monoclinic strontium lanthanum oxide (SrLaO) [No. 12], (100) face, terminated by Sr over Sr and 2 La by r2SCAN+rVV10 → electron work function 2.9 eV
orthorhombic zirconium ruthenium oxide (Zr3RuO) [No. 63], (010) face, terminated by Zr over 2 Zr by r²SCAN → electron work function 3.8 eV
cubic barium indium oxide (Ba3InO) [No. 221], (100) face, terminated by Ba2O over BaIn by r2SCAN+rVV10 → electron work function 2.5 eV
tetragonal thorium nickel silicide (ThNi2Si2) [No. 139], (101) face, terminated by Si over Ni by r²SCAN → electron work function 4.8 eV
tetragonal Cr-Al compound Cr3Al4 (001) [No. 139], terminated by Al over Cr and Cr by r²SCAN → electron work function 3.3 eV
Fe3Co [Immm], (101) surface, ending in Fe over Co by r²SCAN → electron work function 3.7 eV
hexagonal chromium gallium carbide (Cr2GaC) [No. 194], (10-11) face, terminated by Cr over C by r²SCAN → electron work function 4.2 eV
cubic Laves phase NbCr2 (100), terminated by half a layer of Cr over Nb by r²SCAN → electron work function 4.2 eV
orthorhombic Ho-Zn compound HoZn2 (101) [No. 74], terminated by 2 Zn over 2 Zn by r²SCAN → electron work function 3.8 eV
orthorhombic ordered NiGe0.5Si0.5 (001) [No. 31], terminated by Si over Ni by r²SCAN → electron work function 4.5 eV
hexagonal lanthanum iron aluminum germanide (La3FeAl3Ge2) [No. 189], (0001) face, terminated by Al3Ge2 over La3Fe by r²SCAN → electron work function 4.7 eV
orthorhombic Sr-Mg-Au compound SrMgAu (101) [No. 62], terminated by SrAu over Sr by r²SCAN → electron work function 2.6 eV
tetragonal Sc-Au compound ScAu4 (101) [No. 87], terminated by Au over Au and Sc by r²SCAN → electron work function 4.8 eV
hexagonal Sr-Pd compound SrPd5 (10-10) [No. 191], terminated by SrPd over Pd by r²SCAN → electron work function 2.9 eV
hcp Gd (0001), terminated by Gd over Gd by r²SCAN → electron work function 3.6 eV; vs experiment: work function = 3.3 eV ((0001) face, 295 K, angle-resolved photoemission with synchrotron radiation)
monoclinic Y5PTe5 (20-1) [No. 12], terminated by Y3PTe2 over Y by r2SCAN+rVV10 → electron work function 3.1 eV
hexagonal barium nickel phosphide (BaNi9P5) [No. 194], (10-11) face, terminated by Ni over P by r²SCAN → electron work function 4.2 eV
BaIrP [P213], (111) surface, ending in Ir over 3 P by r²SCAN → electron work function 3.6 eV
cubic vanadium gallium silicide (V6GaSi) [No. 200], (111) face, terminated by half a layer of Si over 3 V by r²SCAN → electron work function 4.0 eV
tetragonal tantalum boride (Ta3B2) [No. 127], (110) face, terminated by B over Ta2B2 by r²SCAN → electron work function 4.9 eV
tetragonal scandium niobium carbide (ScNb4C4) [No. 87], (110) face, terminated by Sc over NbC by r²SCAN → electron work function 2.7 eV
orthorhombic tantalum manganese phosphide (TaMnP) [No. 62], (112) face, terminated by MnP2 over Ta by r²SCAN → electron work function 4.2 eV
Heusler GdAg2In (111), terminated by half a layer of Ag over In by r²SCAN → electron work function 4.1 eV
Zr2WSi2 [P4/mbm], (100) surface, ending in half a plane of W over Si by r²SCAN → electron work function 4.0 eV